Computed values

Within GGA-PBE, Sb2O3 (Fd-3m) is found to have a volume of 19.4 Å³ per atom. As measured, Sb2O3 (Fd-3m) has a volume of 17.34 Å³/atom (diffraction).
hexagonal TlAg6Te3 (No. 173) was studied in GGA-PBE, where its volume equals 25.4 Å³ per atom.
orthorhombic RbFeBr3 (No. 72) was studied in r²SCAN, where its volume equals 29.0 Å³ per atom.
Within r²SCAN, 4H-BaRhO3 (P63/mmc) is found to have a volume of 13.8 Å³ per atom. Experimentally, BaRhO3 (P63/mmc) has a volume of 13.78 Å³/atom (diffraction).
trigonal TlPd2S3 (No. 164) was studied in GGA-PBE, where its volume equals 22.7 Å³ per atom.
Within r²SCAN, tetragonal Fe7Rh (No. 123) is found to have a volume of 12.2 Å³ per atom.
Within r²SCAN, CaIrAs (Cmcm) is found to have a volume of 19.0 Å³ per atom.
Within r²SCAN, tetragonal Zr2CuH2 (No. 139) is found to have a volume of 12.5 Å³ per atom.
Within r²SCAN+rVV10, vacancy-ordered double perovskite cesium chlorostannate is found to have a volume of 30.2 Å³ per atom. As measured, it has a volume of 30.97 Å³/atom (diffraction).
Within r²SCAN, hexagonal ZrOsGe (No. 189) is found to have a volume of 16.6 Å³ per atom.
Within r²SCAN, orthorhombic NaCdSb (No. 62) is found to have a volume of 26.9 Å³ per atom.
orthorhombic LiFeRhO4 (No. 74) was studied in r²SCAN+U, where its volume equals 10.3 Å³ per atom.